When MnGa2 (P4/mmm) is calculated with r2SCAN meta-GGA, the V/N is 16.3 A^3/atom. We ran r2SCAN meta-GGA on Ti2RuNi2Ga5 (P4/mmm) and found that its V/N is 13.8 A^3/atom. We ran DFT (PBEsol) on Ti2Co3Ni2Al3 (P4mm, tetragonal) (+3% uniaxial strain parallel to [100]) and found that its V/N is 12.1 A^3/atom. We ran r2SCAN meta-GGA on tetragonal Cu2CdGeSe4 and found that its V/N is 23.1 A^3/atom. When Ag4CuCl5 (R3m, rhombohedral) ((0001) in-plane biaxial strain of +0.8%) is calculated with PET-MAD-S 1.6 (machine-learned potential), the V/N is 24.8 A^3/atom. When K2MnFeF7 (Imma) is calculated with PBE+U, the V/N is 15.8 A^3/atom. We ran HSE06 hybrid DFT on stannite-type Cu2ZnGeSe4 ((110) in-plane biaxial strain of +2.25%) and found that its V/N is 22.8 A^3/atom. Experiment gives unstrained Cu2ZnGeSe4 (I-42m) a volume of 21.73 Å³/atom (diffraction). We ran PET-OMAD-S (machine-learned potential) on MgCdZnHgSe4 (Pmm2) and found that its V/N is 26.3 A^3/atom. When SnO2 (Fd-3m) is calculated with SevenNet-l3i5 (machine-learned potential), the V/N is 15.4 A^3/atom. Experiment gives SnO2 (P42/mnm) a volume of 11.91 Å³/atom (diffraction). We ran r2SCAN meta-GGA on HfTiAsB (P63mc, hexagonal) and found that its V/N is 15.5 A^3/atom. We ran PBEsol+D3(BJ) on C7H3F2Sb (P21/m, monoclinic) and found that its V/N is 12.4 A^3/atom. When Cd3HgZn4S8 (R3m, rhombohedral) is calculated with DFT (PBEsol), the V/N is 22.0 A^3/atom. When Co5Ni2Si2Ge2 (P3m1, trigonal) (-1% uniaxial strain parallel to [11-20]) is calculated with DFT (PBEsol), the V/N is 11.3 A^3/atom. We ran HSE06 hybrid DFT on Hf5C4O (Immm) and found that its V/N is 12.4 A^3/atom. When Ni5GaAs (P4/mmm, tetragonal) is calculated with HISS, the V/N is 11.7 A^3/atom. We ran HSE06 hybrid DFT on Nb2Mo3 (R-3m, rhombohedral) and found that its V/N is 16.3 A^3/atom. When Sr2CuO3 (Immm, orthorhombic) ((100) in-plane biaxial strain of +1.5%) is calculated with SevenNet-0 (machine-learned potential), the V/N is 15.2 A^3/atom. In experiments on unstrained Sr2CuO3 (Immm), the volume is 14.54 Å³/atom (diffraction). When BaAu2Ge (P63/mmc, hexagonal) is calculated with DFT (PBEsol), the V/N is 25.1 A^3/atom. When ThPb (I41/amd, tetragonal) is calculated with r2SCAN meta-GGA, the V/N is 30.8 A^3/atom. In experiments on it, the volume is 29.15 Å³/atom (diffraction). We ran rev-vdW-DF2 on Ta4Te7S (Pm) (+1.5% biaxial strain in the (001) plane) and found that its V/N is 26.1 A^3/atom. We ran optPBE-vdW on EuCo4P3 (P4/mmm, tetragonal) and found that its V/N is 14.1 A^3/atom. We ran PET-OMAD-S (machine-learned potential) on Sb2InSn (P4/mmm, tetragonal) ((001) in-plane biaxial strain of -3%) and found that its V/N is 26.4 A^3/atom. When U2OsC2 (I4/mmm, tetragonal) ((001) in-plane biaxial strain of +3.6%) is calculated with DFT (PBEsol), the V/N is 15.2 A^3/atom. When VCd12 (Im-3) is calculated with MACE-MPA-0 (machine-learned potential), the V/N is 22.6 A^3/atom. We ran MACE-MPA-0 (machine-learned potential) on KVF2Cl2 (P4/mmm, tetragonal) and found that its V/N is 22.1 A^3/atom. When In5GaP6 (P3m1, trigonal) is calculated with DFT (PBEsol), the V/N is 24.5 A^3/atom. When Zr7Ni6 (R-3m) is calculated with DFT (PBEsol), the V/N is 16.0 A^3/atom. When Mg2AgGaTe3Se (Cm, monoclinic) (Cm ordering, 50% unlike pairs) is calculated with HSE06 hybrid DFT, the V/N is 30.6 A^3/atom. When Pt5Li4 (I4/mmm, tetragonal) is calculated with PET-OMat-S (machine-learned potential), the V/N is 14.7 A^3/atom. When Pu3Sn (P4mm) is calculated with r2SCAN meta-GGA, the V/N is 25.9 A^3/atom. We ran HSE06 hybrid DFT on Ag2In5 (C2/m, monoclinic) and found that its V/N is 23.4 A^3/atom. When FeCu (P4/mmm, tetragonal) is calculated with MACE-MPA-0 (machine-learned potential), the V/N is 12.0 A^3/atom.